According to MACE-MPA-0 (machine-learned potential), NiPdGeSi (Pmn21) has an energy of formation of -0.41 eV per atom.
According to DFT (PBEsol), W3NbTa2C5 (P1) has an energy of formation of -0.31 eV per atom.
At the DFT (r2SCAN) level, ordered InAlSe1.5S1.5 (C2) (remark: doubtful: it includes the strain energy of another functional's geometry) shows an energy of formation of -0.85 eV per atom.
According to DFT (LDA), GaIn2As3 (P3m1) has an energy of formation of -0.21 eV per atom.
According to BLYP, AlRh3 (P63/mmc) (remark: doubtful: it includes the strain energy of another functional's geometry) has an energy of formation of -0.44 eV per atom.
At the PET-MAD-S 1.6 (machine-learned potential) level, Al2SeS (R3m) (remark: doubtful: it includes the strain energy of another functional's geometry) shows an energy of formation of -0.92 eV per atom.
At the PET-MAD-S 1.6 (machine-learned potential) level, ordered W0.5Mo0.5N (P63/mmc) shows an energy of formation of -0.44 eV per atom.
At the SevenNet-l3i5 (machine-learned potential) level, LuInTa2O8 (P2) shows an energy of formation of -2.82 eV per atom.
At the DFT (PBE) level, ordered RuGe0.25Si0.75 (R3) shows an energy of formation of -0.51 eV per atom.
According to DFT (r2SCAN), ordered Ba0.5Sr0.5Hf0.5Ti0.5O3 (P4/nmm) has an energy of formation of -3.51 eV per atom.
As measured, MoC (P-6m2) has a formation enthalpy of -8.4 kJ/mol (simple hexagonal, 298 K). At the DFT (PBE) level, γ-molybdenum monocarbide (remark: doubtful: it includes the strain energy of another functional's geometry) shows an energy of formation of -0.18 eV per atom.
At the DFT (r2SCAN) level, O1-lithium titanium disulfide (remark: doubtful: it includes the strain energy of another functional's geometry) shows an energy of formation of -1.64 eV per atom.
According to PET-MAD-S 1.6 (machine-learned potential), In4AsPN2 (P-42m) has an energy of formation of -0.08 eV per atom.
At the DFT (LDA) level, ordered Na0.75Li0.25H (Pm-3m) (remark: doubtful: it includes the strain energy of another functional's geometry) shows an energy of formation of -0.32 eV per atom.
Experimentally, PtSb2 (Pa-3) has a formation enthalpy of -161 kJ/mol (at 298 K, by direct synthesis calorimetry). According to SCAN, geversite (platinum diantimonide) (remark: doubtful: it includes the strain energy of another functional's geometry) has an energy of formation of -0.63 eV per atom.
At the DFT (PBEsol) level, Ga3Al2P3As2 (Imm2) shows an energy of formation of -0.41 eV per atom.